First-principles data

As measured, TaB2 (P6/mmm) has a shear modulus of 228 GPa (powder) and a Young's modulus of 550 GPa. With r²SCAN, we obtain for AlB2-type TaB2 (P6/mmm) a shear modulus μ of 205 GPa and a Young's modulus of elasticity of 507 GPa.
Calculations on gallium chromium fluoride (GaCrF6) (R-3) with r2SCAN+U yield a shear modulus μ of 48 GPa and a Young's modulus of elasticity of 105 GPa.
With r²SCAN, we obtain for BaCo2Al9 intermetallic (P6/mmm) a shear modulus μ of 70 GPa and a Young's modulus of elasticity of 167 GPa.
With r²SCAN, we obtain for AgBa3LaMn2O9 (P321) a shear modulus μ of 51 GPa and a Young's modulus of elasticity of 133 GPa.
With r²SCAN, we obtain for tungsten iridium nitride (W2IrN) (P-6m2) a shear modulus μ of 199 GPa and a Young's modulus of elasticity of 509 GPa.
Calculations on B2Be2O5 (Cmc21) with r²SCAN yield a shear modulus μ of 139 GPa and a Young's modulus of elasticity of 329 GPa.
Calculations on TiNb2 intermetallic (P21/m) with r2SCAN+rVV10 yield a shear modulus μ of 36 GPa and a Young's modulus of elasticity of 101 GPa.
With r²SCAN, we obtain for lithium gallium arsenide (LiGaAs) (P-3m1) a shear modulus μ of 38 GPa and a Young's modulus of elasticity of 92 GPa.